Computed values

CdB2O3F2 in P31m; SCAN+rVV10; directionally averaged hole effective mass (harmonic mean) 1.746 m_0
TiPd3 in Pmmn; EAM (force field); atomic volume 16 Å^3/atom [experiment: TiPd3 (Pm-3m): volume = 13.94 Å³/atom (diffraction)]
Cs2PdF3I in Amm2; HSEsol; calculated smallest direct gap 2.523 eV
VRh in P4/mmm, -1% uniaxial strain along [100]; r²SCAN; calculated VBM–CBM gap 0.0 eV
Cs2SI2Br4 in I4/mmm; PET-MAD-S 1.6 (machine-learned potential); ΔEf -1.0 eV per atom
Cd2PbS3 in P-3m1; GGA-PBEsol; CBM effective mass 0.22 m_0
CuIn2Bi in R3m, at 3 GPa; HSE; mean density of states in a window of roughly ±0.2 eV centred on EF 0.355 states/eV per atom; average vF 10.82 10⁵ m/s
trigonal ferric sulfide (Fe2S3) in P-31c; HSE; net magnetic moment μ 0.4 μ_B/atom
Ba2HfBiO6 in P21/c, on the lattice of Sr2HfBiO6; mBEEF; mean density of states in a window of roughly ±0.4 eV centred on EF 0.186 states/eV per atom
orthorhombic ScAuSnS4 in Imma; AM05 (remark: doubtful: it includes the strain energy of another functional's geometry); ΔEf -0.8 eV per atom
monoclinic Ag2HgGeSeTe3 in Cm, ordered, space group Cm, 50% unlike pairs; GGA-PBEsol; atomic volume 30 Å^3/atom
tetragonal LaPtAuGa2 in P4/nmm; WC; mean density of states in a window of roughly ±0.2 eV centred on EF 0.535 states/eV per atom